First-principles data

According to GGA-PBEsol, ZrBa$_2$GeO$_6$ (P4/mmm, tetragonal) (remark: without LO-TO splitting) has an ω$_{max}$(Γ) of 704 cm^-1.
According to optPBE-vdW, SiCl$_3$ (R$\bar{3}$, rhombohedral) (at 8 gigapascals) (remark: without LO-TO splitting) has an ω$_{max}$(Γ) of 644 cm^-1.
According to r²SCAN, ordered PbS0.25Se0.25Te0.5 (#160) (3 GPa) (remark: without LO-TO splitting) has an ω$_{max}$(Γ) of 204 cm^-1.
At the r²SCAN level, CdSiF6 (R-3) (+2% biaxial strain in the (10-10) plane) (remark: without LO-TO splitting) shows an ω$_{max}$(Γ) of 709 cm^-1.
At the r²SCAN+D3(BJ) level, AuZrCl$_6$ (P$\bar{1}$, triclinic) (remark: without LO-TO splitting) shows an ω$_{max}$(Γ) of 344 cm^-1.
According to HSE, GaPtHfLi (F$\bar{4}$3m, cubic) (remark: without LO-TO splitting) has an ω$_{max}$(Γ) of 394 cm^-1.
At the SevenNet-l3i5 (machine-learned potential) level, Ga$_3$Y$_6$Ca$_2$Si (I4mm, tetragonal) (remark: doubtful: it relaxed to a cell whose proportions differ from the given one's by over 8%; without LO-TO splitting) shows an ω$_{max}$(Γ) of 214 cm^-1.
At the r²SCAN level, 2H-AlCuO$_2$ (under uniaxial strain of -3% in the [1$\bar{1}$00] direction) (remark: without LO-TO splitting) shows an ω$_{max}$(Γ) of 880 cm^-1. As measured, unstrained AlCuO2 (delafossite 3R, R-3m) has a highest zone-centre phonon of 773 cm⁻¹ (powder, 300 K, Raman spectroscopy).
At the r²SCAN level, In2Ga2PSb3 (Cm) (at 3 GPa) (remark: without LO-TO splitting) shows an ω$_{max}$(Γ) of 353 cm^-1.
At the r²SCAN level, Cd$_2$BeTe$_3$ (P3m1, trigonal) (+2.4% biaxial strain parallel to (0001)) (remark: without LO-TO splitting) shows an ω$_{max}$(Γ) of 473 cm^-1.
According to SevenNet-l3i5 (machine-learned potential), In$_2$AuSrGe (I4mm, tetragonal) (remark: without LO-TO splitting) has an ω$_{max}$(Γ) of 172 cm^-1.
At the rVV10 level, YHBrI (P6$_3$mc, hexagonal) (at 2 gigapascals) (remark: without LO-TO splitting) shows an ω$_{max}$(Γ) of 1036 cm^-1.